Simulation summary

| compound | space group | system | functional | remark | result | lab value |
|---|---|---|---|---|---|---|
| Zr3TiS8 | R-3m | - | DFT-LDA | - | average volume per atom 21.0 A^3/atom | - |
| HgCd3Se2Te2 | Amm2 | - | r²SCAN | - | formation enthalpy -0.54 eV/atom | - |
| B3PAsSb | Cm | - | DFT-LDA | - | hole effective mass m_h* harmonically averaged over directions 0.255 m_e | - |
| VPbO2 | R-3m | +2% uniaxial strain along [11-20] | BEEF-vdW | - | electronic DOS in a window of about ±0.2 eV centered on the Fermi energy 0.859 states/eV per atom; Fermi-surface average of v_F 2.304 10⁵ m/s; spin polarisation of the electronic states near the Fermi level 90.37 %; largest atomic spin magnetic moment 1.737 μ_B; strain energy E_s -1.640 meV atom⁻¹; stress along the uniaxial loading direction (positive for tension) 0.981 GPa | - |
| BaSrZr2O6 | Imm2 | - | HSE | - | formation enthalpy -3.41 eV/atom | - |
| ordered Hg0.5Cd0.5S | P3m1 | - | PET-OMAD-S (machine-learned potential) | without LO-TO splitting | highest phonon wavenumber at q = 0 (without LO–TO splitting) 289 cm⁻¹ | - |
| rock-salt YAs | Fm-3m | - | GGA-PBEsol | - | B_0 83 GPa | - |
| Mg3CdSe4 | R-3m | on the lattice of Mg3ZnSe4 | revPBE0+SOC | - | calculated VBM–CBM gap 2.61 eV | - |
| Ca3La3AlGa2Si3 | C2 | - | HSE | - | formation enthalpy -0.64 eV/atom | - |
| SrBrI | C2/m | - | r2SCAN+rVV10 | - | average volume per atom 41.3 A^3/atom | - |
| In2GaAlSb4 | Cm | - | PET-OMAD-S (machine-learned potential) | - | elastic Debye temperature θ_D 221.3 K | - |
| CrNbWN3 | P3m1 | - | GGA-PBEsol | not the ground state; doubtful | calculated VBM–CBM gap 0.00 eV | - |
| ZrInZn2 | I-4m2 | - | HSE | - | average volume per atom 19.0 A^3/atom | - |
| ScGaN2 | P3m1 | -1.5% uniaxial strain along [1-100] | GGA-PBEsol | without LO-TO splitting | highest phonon wavenumber at q = 0 (without LO–TO splitting) 623 cm⁻¹ | - |
| HfScB4 | P6/mmm | (1+1) SL | PET-OMAD-S (machine-learned potential) | - | average volume per atom 9.8 A^3/atom | - |
| Zr2Te3SeCl4 | Cm | +3% shear strain between [100] and [010] | r2SCAN0 | - | calculated direct gap E_g,dir 2.419 eV; strain energy E_s 2.187 meV atom⁻¹; τ 0.772 GPa | - |
| TaMo3 | Fm-3m | - | r²SCAN | - | electron-phonon coupling parameter 0.305; electron mean free path λ (300 K) 14.60 nm | - |
| body-centered cubic Nb | - | - | GGA-PBEsol | - | electron-phonon coupling parameter 1.410; electron mean free path λ (300 K) 2.697 nm | electron–phonon coupling constant 1.16 (femtosecond pump-probe reflectivity) |
| SrHgAsH | P3m1 | - | MGGAC | - | electron effective mass 0.17 m_e | - |
| BiInF6 | R-3 | - | HSE | - | calculated direct gap E_g,dir 6.163 eV; hole effective mass m_h* harmonically averaged over directions 0.949 m_e | - |
| Li2ZnSiS4 | Pmn21 | - | PBEsol+D3 | - | formation enthalpy -1.10 eV/atom | - |
| Ba2LaRuO6 | P-1 | under 16 GPa | HSE | not the ground state | calculated VBM–CBM gap 2.08 eV | - |
| moissanite-6H (SiC) | - | +0.8% equibiaxial strain in (0001) | r²SCAN | - | average volume per atom 10.5 A^3/atom | unstrained SiC (6-layer polytype, P63mc): volume 10.36 Å³/atom (diffraction) |
| Ga3PAs2 | I-4m2 | - | DFT-LDA | without LO-TO splitting | highest phonon wavenumber at q = 0 (without LO–TO splitting) 363 cm⁻¹ | - |